DFT results

PdNi in P-3m1 was studied in SevenNet-l3i5 (machine-learned potential), where its elastic tensor component C11 equals 253.0 GPa, its elastic tensor component C12 equals 131.9 GPa, its elastic tensor component C13 equals 53.87 GPa, its elastic tensor component C33 equals 150.5 GPa and its elastic tensor component C44 equals -64.35 GPa. ReTe2 in Pa-3 (-0.8% biaxial strain in the (110) plane) was studied in PBE, where its volume equals 23.3 Å^3/atom. Within PBE+D3(BJ), Hf2S2SeTe in Pm (-0.5% uniaxial strain along [010]) (remark: doubtful: the average over energy may be far from the value at the Fermi level itself, and can even change the other way) is found to have a DOS within ~0.4 eV of E_F of 0.328 states/eV per atom. Na4MnN2S in P4/mmm (at 3 GPa) was studied in rSCAN, where its DOS within ~0.2 eV of E_F equals 0.230 states/eV per atom. Within rev-vdW-DF2, CuAu-ordered InGaP2 in P-4m2 is found to have a volume of 23.5 Å^3/atom. Within BLYP, NbSiC2 in P6_3mc is found to have a DOS within ~0.4 eV of E_F of 0.429 states/eV per atom. Mg3HgO4 in Cmmm was studied in r2SCAN, where its volume equals 10.7 Å^3/atom. Within PBEsol, MnP-type NiSi in Pnma (-1% biaxial strain in the (010) plane) (remark: doubtful: the k-mesh, or the interpolation on it, may be too coarse) is found to have a DOS within ~0.2 eV of E_F of 0.246 states/eV per atom. Ti2CuAl in Cmmm (+2.4% uniaxial strain along [100]) was studied in PET-OMat-S (machine-learned potential), where its energy relative to the unstrained structure equals 0.973 meV per atom and its uniaxial stress (tension positive) equals 0.904 GPa. Within PBEsol, a freestanding sheet of Sn3Se5S (+2% biaxial strain in its plane) is found to have an energy relative to the unstrained structure of 7.145 meV per atom and a mean in-plane 2D stress (positive = tensile) of 1.487 N/m. A freestanding sheet of BiSbS3 was studied in PBE (remark: without LO-TO splitting), where its top zone-centre optical mode equals 268 cm^-1. Within PET-MAD-S 1.6 (machine-learned potential), 4H-SiC is found to have a structural energy difference relative to the R3m form of 2.70 meV per atom. Within PBE, Ge2Sn in P-3m1 is found to have a min. optical phonon freq. at Γ (imag. as negative) of 42.12 cm^-1. FeS in P4/nmm was studied in rev-vdW-DF2, where its unit-cell edge length a equals 3.572 Å, its unit-cell parameter c equals 4.967 Å, its ρ equals 4.607 g cm⁻³ and its average nearest-neighbor distance ⟨d_NN⟩ equals 2.165 Å. Experiment gives it a = 3.68 Å and a density of 4.3 g/cm³ (mackinawite, natural mineral, minor Ni, calculated from X-ray cell). Within PBEsol, tetragonal BaTiO3 in P4mm (-1% biaxial strain in the (001) plane) is found to have a calculated bandgap energy of 1.84 eV. Experiment gives unstrained BaTiO3 (tetragonal, P4mm) a band gap of 3.3 eV. NiCu3 in R-3m was studied in PBEsol, where its volume equals 11.0 Å^3/atom. Si5GeSb8 in Pm (+2% uniaxial strain along [100]) was studied in LDA (remark: doubtful), where its DOS within ~0.4 eV of E_F equals 0.302 states/eV per atom. Cr4TiCN4 in P3m1 was studied in WC, where its net magnetic moment μ equals 0.00 Bohr magnetons per atom. Within PBEsol, Ba4Zr3SnO12 in P4/mmm (+1% biaxial strain in the (001) plane) is found to have a unit-cell edge length a of 4.215 Å, a unit-cell parameter c of 16.53 Å, a ρ of 6.412 g cm⁻³, an average nearest-neighbor distance ⟨d_NN⟩ of 2.253 Å, a smallest first-neighbour distance of barium of 2.920 Å and a longest Ba bond length in the first coordination shell of 2.980 Å. BaFe2TiO6 in R3 (+2% uniaxial strain along [0001]) was studied in rigid-ion Morse (force field), where its energy relative to the unstrained structure equals 3.252 meV per atom and its uniaxial stress (tension positive) equals 4.378 GPa. Hf2NbTiO8 in P-42m (-1.6% uniaxial strain along [001]) was studied in MACE-MPA-0 (machine-learned potential), where its volume equals 10.8 Å^3/atom. NaLiNb2O6 in R3 (at 4 GPa) was studied in PET-OMAD-S (machine-learned potential), where its volume equals 11.0 Å^3/atom. Within LDA, In2PAs in R3m is found to have a bulk modulus K of 64 GPa. Within PBEsol, TaWSe4 in Pmmn (+2% uniaxial strain along [001]) (remark: doubtful) is found to have a DOS within ~0.4 eV of E_F of 0.453 states/eV per atom.